Calculated properties

| Crystal | Symmetry | System | Theory | Volume [Å³ per atom] | experiment |
|---|---|---|---|---|---|
| LiS | P63/mmc | +1.5% biaxial strain in the (0001) plane | HSE06 | 17 | - |
| Pt$_{2}$AgCu$_{2}$ | I4mm, no. 107 | - | r2SCAN | 14 | - |
| In$_{2}$Si$_{2}$O$_{7}$ | P2$_{1}$/m, no. 11 | - | r2SCAN | 12 | In2Si2O7 (C2/m): volume 11.89 Å³/atom (300 K, diffraction) |
| TaN | P63mc | - | PBEsol | 13 | TaN (P6/mmm): volume 11.28 Å³/atom (diffraction) |